Lattice constant a: calculated and measured

### HfRhGe (P-62m)
| source | value | notes |
|---|---|---|
| r2SCAN | 6.569 Å | calculated |
| PBEsol | 6.54 Å | calculated |
| measured | 6.591 Å | X-ray powder diffraction |

### hexagonal Mn3Ge (P63/mmc)
| source | value | notes |
|---|---|---|
| PBE | 5.155 Å | calculated |
| r2SCAN+rVV10 | 5.315 Å | calculated |
| HSE06 | 5.755 Å | calculated |
| r2SCAN | 5.452 Å | calculated |
| PBE0 | 5.755 Å | calculated |
| revPBE | 5.191 Å | calculated |
| PBEsol | 5.08 Å | calculated |
| r2SCANh | 5.649 Å | calculated |
| measured | 5.347 Å | D0_19, composition Mn3.4Ge |
| measured | 5.36 Å | hexagonal DO19 |

### SrTl2 (P63/mmc)
| source | value | notes |
|---|---|---|
| PBEsol | 5.102 Å | calculated |
| measured | 5.074 Å | diffraction |

### hexagonal MoP
| source | value | notes |
|---|---|---|
| r2SCAN | 3.236 Å | calculated |
| PBEsol | 3.208 Å | calculated |
| LDA | 3.197 Å | calculated |
| PBE | 3.242 Å | calculated |
| measured | 3.23 Å | WC type |
| measured | 3.223 Å | WC type |
| measured | 3.226 Å | WC-type hexagonal, single crystal, 300 K, single-crystal X-ray diffraction |

### AgH4MoNS4 (I-4)
| source | value | notes |
|---|---|---|
| HSE06+D3 | 7.931 Å | calculated |
| measured | 7.96 Å | powder diffraction |

### rutile MgF2 (P42/mnm)
| source | value | notes |
|---|---|---|
| PBE0 | 4.639 Å | calculated |
| PBEsol | 4.626 Å | calculated |
| LDA | 4.555 Å | calculated |
| PBE | 4.684 Å | calculated |
| BLYP | 4.719 Å | calculated |
| r2SCAN+D4 | 4.611 Å | calculated |
| HSE06 | 4.641 Å | calculated |
| rVV10 | 4.666 Å | calculated |
| measured | 4.621 Å | sellaite, rutile type, 291 K, X-ray diffraction |

### tetradymite (Bi2STe2) (R-3m)
| source | value | notes |
|---|---|---|
| r2SCAN+rVV10 | 4.257 Å | calculated |
| r2SCAN+D3(BJ) | 4.255 Å | calculated |
| HSE06+D3 | 4.236 Å | calculated |
| rVV10 | 4.336 Å | calculated |
| measured | 4.238 Å | tetradymite |

### Gd2Ge2O7 (Fd-3m)
| source | value | notes |
|---|---|---|
| PBE+U | 10.13 Å | calculated |
| measured | 9.998 Å | 295 K, powder XRD |
| measured | 9.995 Å | pyrochlore, high-pressure form |

### pyrite-type RhSe2 (Pa-3)
| source | value | notes |
|---|---|---|
| rVV10 | 6.172 Å | calculated |
| PBEsol | 5.991 Å | calculated |
| RPBE | 6.13 Å | calculated |
| LDA | 5.948 Å | calculated |
| revPBE+D3 | 5.98 Å | calculated |
| HSE06 | 6.027 Å | calculated |
| PBE0 | 6.014 Å | calculated |
| r2SCAN | 6.049 Å | calculated |
| measured | 6.002 Å | pyrite |
| measured | 5.964 Å | C2 |
| measured | 5.982 Å | diffraction |

### zinc-blende CoN
| source | value | notes |
|---|---|---|
| r2SCAN | 4.22 Å | calculated |
| PBEsol | 4.198 Å | calculated |
| PBE | 4.248 Å | calculated |
| measured | 4.297 Å | zincblende |
| measured | 4.28 Å | zinc blende |

### MgWN2 (P63/mmc)
| source | value | notes |
|---|---|---|
| HSE06 | 2.9 Å | calculated |
| r2SCAN | 2.913 Å | calculated |
| measured | 2.911 Å | laboratory powder XRD |

### PtB (P63/mmc)
| source | value | notes |
|---|---|---|
| r2SCAN | 3.714 Å | calculated |
| PBEsol | 3.69 Å | calculated |
| measured | 3.358 Å | anti-NiAs type, 298 K |
| measured | 3.36 Å | anti-NiAs type |